Computed values

Within PBE0@PBE, a 2D sheet of GaN is found to have a theoretical VBM–CBM gap of 4.3 eV. Within HSE06@PBE, Ga2AlBP4 in Pm is found to have a theoretical VBM–CBM gap of 1.5 eV. Within WC, Ba<sub>2</sub>HfO<sub>4</sub> in I4/mmm is found to have a theoretical VBM–CBM gap of 3.4 eV. Within TPSS, BaMn<sub>2</sub>O<sub>5</sub>Sr in Pmc2<sub>1</sub> (no spin) is found to have a theoretical VBM–CBM gap of 0.0 eV. Within rSCAN, MoSe<sub>6</sub>Te<sub>2</sub>W<sub>3</sub> in Pmm2 (+5.4% shear strain between [010] and [001]) is found to have a theoretical VBM–CBM gap of 0.9 eV. CuAlSiSe4 in I-4 (+3% biaxial strain in the (001) plane) was studied in PBE, where its theoretical VBM–CBM gap equals 1.4 eV. MoRh in P4/mmm was studied in PBE, where its theoretical VBM–CBM gap equals 0.0 eV. In experiments on MoRh (phase not stated), the band gap is 0 eV (a metal, no gap). zinc-blende CHf in F-43m (+3% uniaxial strain along [001], other dimensions held) was studied in HSE06@PBE, where its theoretical VBM–CBM gap equals 1.0 eV. Within optB88-vdW, merenskyite (PdTe<sub>2</sub>) (+2.25% shear strain between [1-100] and [0001]) is found to have a theoretical VBM–CBM gap of 0.0 eV. Experiment gives unstrained PdTe2 (P-3m1) a band gap of 0 eV (a metal, no gap). Within PBEsol, Ag<sub>2</sub>AuNi<sub>3</sub>Sn<sub>2</sub> in Pmm2 is found to have a theoretical VBM–CBM gap of 0.0 eV. Within PBE, Cr<sub>2</sub>Cs<sub>6</sub>O<sub>5</sub> in Cm (+1% uniaxial strain along [100]) (remark: doubtful: the gap is so narrow that the bands may be crossed or inverted) is found to have a theoretical VBM–CBM gap of 0.1 eV. Within PBEsol+SOC, fluorite-type LaH2 in Fm-3m (started as I4/mmm) is found to have a theoretical VBM–CBM gap of 0.0 eV. Measurements on it find a band gap of 0 eV (metallic, no gap). LaTaO4 in P21/c was studied in HSE06, where its theoretical VBM–CBM gap equals 4.2 eV. dolomite-type B<sub>2</sub>BaO<sub>6</sub>Ti in R-3 (+1% uniaxial strain along [0001]) was studied in r2SCAN0, where its theoretical VBM–CBM gap equals 5.4 eV. SrGeMoO6 in P312 (-1.5% biaxial strain in the (11-20) plane) was studied in optB86b-vdW, where its theoretical VBM–CBM gap equals 1.9 eV. CaPtF6 in R-3 was studied in HSEsol, where its theoretical VBM–CBM gap equals 4.7 eV. TlSe-type TlInS2 in I4/mcm (+3% shear strain between [001] and [100]) was studied in GW (G0W0 from PBEsol), where its theoretical VBM–CBM gap equals 1.6 eV. In the lab, unstrained TlInS2 (C2/c) shows a band gap of 2.2 eV (indirect). Within PBE0, Al<sub>6</sub>AsP<sub>4</sub>Sb in Cm is found to have a theoretical VBM–CBM gap of 2.5 eV. AlMoRu<sub>2</sub> in Fm-3m was studied in AM05+SOC, where its theoretical VBM–CBM gap equals 0.0 eV. CaP<sub>2</sub>Pt<sub>2</sub> in I4/mmm was studied in LDA, where its theoretical VBM–CBM gap equals 0.0 eV. Cd2HgF6 in P-3m1 was studied in LDA, where its theoretical VBM–CBM gap equals 1.7 eV. WMo3O12 in Pm was studied in PBE0, where its theoretical VBM–CBM gap equals 3.3 eV. Within PBEsol, YVAl6 in Fmm2 is found to have a theoretical VBM–CBM gap of 0.0 eV. SiC in P3m1 was studied in PBEsol, where its theoretical VBM–CBM gap equals 1.6 eV. Experimentally, SiC (4H, P63mc) has a band gap of 3.2 eV (scanning tunnelling spectroscopy). Within r2SCAN, ordered Mg<sub>0.5</sub>Zn<sub>0.5</sub>Se in P3m1 (+1.6% biaxial strain in the (0001) plane) is found to have a theoretical VBM–CBM gap of 2.0 eV. zinc-blende SZn was studied in GW (G0W0 from PBE), where its theoretical VBM–CBM gap equals 3.4 eV. In experiments on it, the band gap is 3.7 eV (295 K, optical transmission). Ga<sub>4</sub>SSe<sub>2</sub>Te in P3m1 (-0.5% uniaxial strain along [11-20]) was studied in PBE0@PBE, where its theoretical VBM–CBM gap equals 1.7 eV. LiNbO<sub>3</sub> in R3m was studied in HSE06, where its theoretical VBM–CBM gap equals 4.2 eV. In the lab, LiNbO3 (R3c) shows a band gap of 3.95 eV (optical absorption). Within PBE, GeO<sub>8</sub>SiSn<sub>2</sub> in C2 (+0.75% biaxial strain in the (100) plane) is found to have a theoretical VBM–CBM gap of 2.8 eV. Within HSE06, wurtzite HgSe in P6<sub>3</sub>mc (on the lattice of CdSe) is found to have a theoretical VBM–CBM gap of 0.0 eV. Experiment gives unstrained HgSe (F-43m) a band gap of 0.0 eV (zero-gap material). ordered Sn<sub>0.5</sub>Si<sub>0.5</sub>O<sub>2</sub> in P2<sub>1</sub>/c was studied in revPBE, where its theoretical VBM–CBM gap equals 2.3 eV. Within HSE06, cubic BaTiO3 in Pm-3m is found to have a theoretical VBM–CBM gap of 3.0 eV. Experiment gives it a band gap of 3.41 eV (thermal gap from high-temperature equilibrium conductivity (above 600 C), conductivity minimum vs PO2).